A (100) slab of Cu3Pd (approx. thickness 7 Å, Cd instead of the outermost Cu) was studied in DFT-PBEsol, where its density of states within about 0.2 eV of the Fermi level equals 0.399 states/eV per atom.
Within BEEF-vdW, mercury replacing gallium (Hg_Ga) (next to 4 As) in tetragonal Al3Ga3P4As2 (P-4m2) (1 of 12 replaced) (remark: doubtful: it includes the strain energy of another functional's geometry) is found to have a substitution energy of 2.00 eV.
monoclinic CuAuGe4P4 (P2/c) was studied in DFT-HSE06, where its calculated band gap equals 0.00 eV.
Hf3TiN (Pm-3m) was studied in DFT-r2SCAN, where its bulk modulus equals 156 GPa.
Within DFT-r2SCAN, the (111) face of cubic In2Rh (Fm-3m) (10.9-Å-thick slab) (remark: doubtful) is found to have a density of states within about 0.2 eV of the Fermi level of 0.498 states/eV per atom.
tetragonal CoTiGe2 (P4/nmm) was studied in DFT (LDA), where its density of states within about 0.2 eV of the Fermi level equals 0.634 states/eV per atom.
The (100) face of tetragonal Sr2SbBr (I41/amd) (9.7-Å-thick slab) was studied in PET-OMAD-S (machine-learned potential), where its surface energy equals 0.33 J/m².
A neutral vacant arsenic site (Va_As) (site 3 of 6) in triclinic GaIn6As6Sb (P1) (28-atom supercell, referenced to the pure elements) was studied in DFT (LDA) (remark: doubtful: it includes the strain energy of another functional's geometry), where its formation energy equals 2.65 eV.
orthorhombic SnPb2S3 (Immm) was studied in HSE12s, where its calculated band gap equals 0.29 eV.
Within DFT-r2SCAN, the (311) face of L12 AgPt3 (Pm-3m) (3.6-Å-thick slab) is found to have a mean distance to the nearest neighbour of 2.643 Å, a distance between the film's outermost nuclei of 3.133 Å and a shortest distance between two atoms of 2.582 Å.
Molybdenum replacing niobium (Mo_Nb) in orthorhombic NbAg3S2Se2 (Cmm2) (1 of 4 replaced) was studied in DFT-HSE06 (remark: doubtful), where its calculated widest gap near the Fermi level equals 1.143 eV.
Within DFT-r2SCAN, the (001) face of orthorhombic ZnHf2C (Cmcm) (8.9-Å-thick slab) is found to have a work function of 4.00 eV.
Within MACE-MPA-0 (machine-learned potential), cubic CoAsTe (P213) is found to have a longitudinal speed of sound in a polycrystal of 5.130 km/s, a transverse speed of sound in a polycrystal of 3.028 km/s and an elastic Debye temperature of 377.6 K.
Within DFT-r2SCAN, the (110) face of tetragonal AuPdV (I4mm) (3.9-Å-thick slab) (remark: doubtful) is found to have a largest spin moment on one atom of 2.390 μB.
Within DFT-r2SCAN, perovskite CrGdO3 (remark: not the ground state) is found to have a calculated band gap of 2.02 eV. Experiment gives it a band gap of 3.21 eV (powder, UV-Vis diffuse reflectance).
A neutral Li vacancy in CsLiTlBi (R3m) (32-atom cell, from the pure elements) was studied in DFT-HSE06 (remark: doubtful: it includes the strain energy of another functional's geometry), where its formation energy equals 1.25 eV.